[BEEF-vdW] tetragonal Hf2TiNbN4 (I-4m2), (100) facet, slab thickness = 11.0 Å: theoretical E_gap = 0.00 eV
[HSE12s] hexagonal Hf6AgSb2 (P-62m): theoretical E_gap = 0.00 eV
[hybrid DFT (HSE06)] tetragonal NiAu (P4/nmm), (100) facet, slab thickness = 11.3 Å: theoretical E_gap = 0.00 eV
[hybrid DFT (HSE06)] tetragonal Hf4RuZn3 (P4/mmm), (110) facet, slab thickness = 6.9 Å: theoretical E_gap = 0.00 eV
[HSEsol] CsICl6 (R-3m): theoretical E_gap = 3.05 eV
[rVV10] Sr2SnI6 (C2/m), sheet, 2 layers: theoretical E_gap = 2.40 eV
[HSE06+D3] HfZr2S3Se3 (R3), sheet, 2 layers: theoretical E_gap = 1.39 eV
[hybrid DFT (HSE06)] rock-salt thorium nitride, (001) facet, slab thickness = 7.7 Å: theoretical E_gap = 0.00 eV
[rev-vdW-DF2] CaScTiPt2 (I-4m2), (100) surface, 6.6 Å film: theoretical E_gap = 0.00 eV
[hybrid DFT (HSE06)] Pd3AuBi2Sb6 (R-3): theoretical E_gap = 0.00 eV
[hybrid DFT (HSE06)] monoclinic Cd3MgS2Se2 (C2/m): theoretical E_gap = 1.18 eV
[hybrid DFT (HSE06)] tetragonal Lu5ScAl2N (I4mm): theoretical E_gap = 0.00 eV
[hybrid DFT (HSE06)] cubic MoAl (Fd-3m), (110) facet, slab thickness = 8.7 Å: theoretical E_gap = 0.00 eV
[hybrid DFT (HSE06)] zinc metasilicate ilmenite: theoretical E_gap = 5.93 eV
[optB88-vdW] tetragonal Pt2CuAl (I4/mmm), (100) facet, slab thickness = 6.0 Å: theoretical E_gap = 0.00 eV
[HSE06@PBE] m-zirconium oxide: theoretical E_gap = 5.56 eV; vs experiment: band gap = 5.5 eV
[hybrid DFT (HSE06)] Nb11Mo (Cmmm): theoretical E_gap = 0.00 eV
[hybrid DFT (HSE06)] Ti2IrSi2 (P4/mbm), (100) surface, 12.2 Å film: theoretical E_gap = 0.00 eV
[DFT (r2SCAN)] rhombohedral La5NS4 (R-3m), (11-20) facet, slab thickness = 7.9 Å: theoretical E_gap = 0.00 eV
[hybrid DFT (HSE06)] tetragonal Mg2CuInS4 (I-42m), (100) facet, slab thickness = 8.4 Å: theoretical E_gap = 2.34 eV
[hybrid DFT (HSE06)] monoclinic Ba3Au4Cu2 (C2/m), (110) facet, slab thickness = 8.5 Å: theoretical E_gap = 0.00 eV
[hybrid DFT (HSE06)] monoclinic Ca2AlGaAs2O2 (Cm): theoretical E_gap = 2.38 eV
[hybrid DFT (HSE06)] tetragonal TiHg (P4/mmm), (101) facet, slab thickness = 14.4 Å: theoretical E_gap = 0.00 eV
[PBEsol+DMFT] D019 Fe3Ga (P63/mmc), (10-10) facet, slab thickness = 8.8 Å: theoretical E_gap = 0.00 eV
[hybrid DFT (HSE06)] tetragonal Mg3Si2 (P43212), (100) facet, slab thickness = 5.2 Å: theoretical E_gap = 0.00 eV
[hybrid DFT (HSE06)] Fe3PtNi2, (110) film, about 7 Å thick (on the ordered crystal's own axes), with W for the outermost Fe: theoretical E_gap = 0.00 eV
[hybrid DFT (HSE06)] orthorhombic Hf3AlP (Cmcm): theoretical E_gap = 0.00 eV
[DFT (LDA)] orthorhombic TiNi5 (Cmmm), (010) facet, slab thickness = 5.3 Å: theoretical E_gap = 0.00 eV
[hybrid DFT (HSE06)] tetragonal thallium(I) periodate (TlIO4) (I41/a): theoretical E_gap = 3.75 eV
[BEEF-vdW] Sc5As4Se (Immm), (010) surface, 5.4 Å film: theoretical E_gap = 0.00 eV
[hybrid DFT (HSE06)] YPt2Sn, (10-10) film, about 12 Å thick, with Ni for the outermost Pt: theoretical E_gap = 0.00 eV
[DFT (r2SCAN)] PtAu3In2 (C2/m), (100) surface, 6.3 Å film: theoretical E_gap = 0.00 eV